{"compound": "SnBa₆O₈", "space_group": "Fm3̄m", "method": "r2SCANh", "volume [Å^3/atom]": 20.7}
{"compound": "Ga5N4P", "space_group": "R3m", "method": "HSE", "computed band gap Eg [eV]": 0.00}
{"compound": "PtScSi", "space_group": "I4₁md", "method": "LDA+U+SOC", "near-Fermi-level density of states (DOS, window half-width ≈ 0.2 eV) [states/eV per atom]": 0.621}
{"compound": "Al₄CO₄ (aluminium tetraoxycarbide)", "space_group": "Cmc2₁", "system": "+1% uniaxial deformation along [100]", "method": "HSE06+BSE", "optical reflectivity at a wavelength of 589 nm [%]": 9.940, "n(589 nm)": 1.921, "lab value": "unstrained Al4CO4 (orthorhombic): refractive index = 2.01 (at 589 nm, greatest principal value)"}
{"compound": "PdMn₂Zr₃", "space_group": "P4/mmm", "method": "GGA-PBEsol", "E_form [eV/atom]": -0.30}
{"compound": "Al₃Ti₅", "space_group": "Cmmm", "method": "r²SCAN", "volume [Å^3/atom]": 16.3}
{"compound": "Nb3TiC2Ge2", "space_group": "P3m1", "method": "r2SCAN+SOC", "near-Fermi-level density of states (DOS, window half-width ≈ 0.2 eV) [states/eV per atom]": 0.464}
{"compound": "Sc2FeZn4Ge2", "space_group": "I4/mmm", "system": "spins ferromagnetic", "method": "r²SCAN", "a-axis lattice constant [Å]": 3.905, "c lattice constant [Å]": 19.95, "crystallographic density Dx [g/cc]": 6.031, "⟨dNN⟩ [Å]": 2.599}
{"compound": "NiCs₂IClBr₂", "space_group": "Pm", "method": "PET-OMat-S (machine-learned potential)", "Hill shear modulus [GPa]": 4.73, "VRH Young's modulus [GPa]": 11.87, "Hill-averaged Poisson ratio": 0.255, "longitudinal sound speed in the polycrystalline material [km/s]": 2.027, "polycrystalline transverse sound velocity [km/s]": 1.163, "Debye temperature from elastic wave velocities [K]": 109.0}
{"compound": "SnTi₂Ba₂O₈", "space_group": "C2/m", "method": "GGA-PBEsol", "volume [Å^3/atom]": 14.9}
{"compound": "C₁₄H₂₄Si₂", "space_group": "C2/m", "system": "P = 1 GPa", "method": "r2SCAN+rVV10", "volume [Å^3/atom]": 8.8, "lab value": "C14H24Si2 (C2/m) at ambient pressure: volume = 10.27 Å³/atom (173 K, diffraction)"}
{"compound": "ordered Nb₀.₅Ta₀.₅C", "space_group": "P3m1", "method": "WC", "near-Fermi-level density of states (DOS, window half-width ≈ 0.4 eV) [states/eV per atom]": 0.437}
{"compound": "CuCrV₂", "space_group": "P4/mmm", "method": "HSE", "E_form [eV/atom]": 0.37}
{"compound": "FeTlSe₂", "space_group": "C2/m", "system": "-1% uniaxial deformation along [010]", "method": "r²SCAN", "remark": "not the ground state; doubtful", "volume [Å^3/atom]": 24.4, "lab value": "unstrained FeTlSe2 (C2/m): volume = 25.75 Å³/atom (diffraction)"}
{"compound": "ZrSnS₂Se₂", "space_group": "C2/m", "method": "r2SCAN+D3(BJ)", "crystallographic density Dx [g/cc]": 4.822, "⟨dNN⟩ [Å]": 2.612, "a-axis lattice constant [Å]": 13.67, "b lattice parameter [Å]": 3.728, "c lattice constant [Å]": 6.568, "conventional unit cell angle β [deg]": 117.3}
{"compound": "W₃TaSe₈", "space_group": "Pmm2", "method": "r2SCAN+D3(BJ)", "E_form [eV/atom]": -0.68}